First-principles data

* ordered Na0.5Li0.5MgBi [P-3m1]: r²SCAN volume 26 Å³ per atom
* NiIn3 [P42/mnm]: r²SCAN volume 21 Å³ per atom
* LaNiBN [P4/nmm]: r²SCAN volume 13 Å³ per atom; vs expt.: volume 13.29 Å³/atom (diffraction)
* Rb3LaBr6 [R-3c]: GGA-PBE volume 45 Å³ per atom
* Hf7Sn3O20 [Pc]: r2SCANh volume 12 Å³ per atom
* ZnPt(CN)4 [P42/mcm]: r²SCAN volume 19 Å³ per atom
* Mg3Sn2P4Po [P1]: r2SCANh volume 27 Å³ per atom
* Rb2KAu7 [Cmmm]: r²SCAN volume 27 Å³ per atom
* Co3O4 [Fdd2]: r2SCAN+U volume 12 Å³ per atom; vs expt.: Co3O4 (Fd-3m): volume 9.43 Å³/atom (296 K, diffraction)
* InGaS2 [P63mc]: rev-vdW-DF2 volume 24 Å³ per atom
* MgHfNi2P2 [P21/m]: r²SCAN volume 14 Å³ per atom
* RbZnUTe3 [Cmcm]: r²SCAN volume 37 Å³ per atom
* NaB2AsO6 [P1]: r²SCAN volume 11 Å³ per atom
* Ti2SiO6 [P-1]: r²SCAN volume 11 Å³ per atom
* Ba4Al2O7 [R-3m]: GGA-PBE volume 21 Å³ per atom
* KHgCl3 [P4/mmm]: r2SCAN+rVV10 volume 26 Å³ per atom
* Na3Co2O5 [P21/m]: r2SCAN+U volume 10 Å³ per atom
* SrLa2I6 [Fmmm]: r2SCAN+rVV10 volume 37 Å³ per atom
* NiMnAl2O6 [R-3]: r2SCAN+U volume 9 Å³ per atom
* YCo3Rh2 [P6/mmm]: GGA-PBE volume 15 Å³ per atom
* Na2LiScO2(N3)2 [C2/m]: r2SCANh volume 11 Å³ per atom
* ScFe2Ga [Fm-3m], without spin polarization: r²SCAN volume 13 Å³ per atom
* HgSnBr2F4 [I-4m2]: r2SCAN+rVV10 volume 21 Å³ per atom
* MnPS4 [P21/m]: r2SCAN+rVV10 volume 21 Å³ per atom
* Ca2LaCu6 [P6/mmm]: r²SCAN volume 20 Å³ per atom
* TlReO4 [I41/amd]: r²SCAN volume 21 Å³ per atom; vs expt.: TlReO4 (P21/c): volume 18.22 Å³/atom (diffraction)
* Co2NiBe5 [P4/mmm]: r²SCAN volume 8 Å³ per atom
* Na4Mn5O10 [C2/m]: r2SCAN+U+rVV10 volume 11 Å³ per atom
* ordered Hf0.5Ti1.5B2C [P63/mmc], without spin polarization: r²SCAN volume 10 Å³ per atom
* Li5OCl3 [P4/mmm]: r²SCAN volume 14 Å³ per atom
* CaCu4In [F-43m]: r²SCAN volume 15 Å³ per atom
* ZrNi4Al8 [I4/mmm]: r²SCAN volume 14 Å³ per atom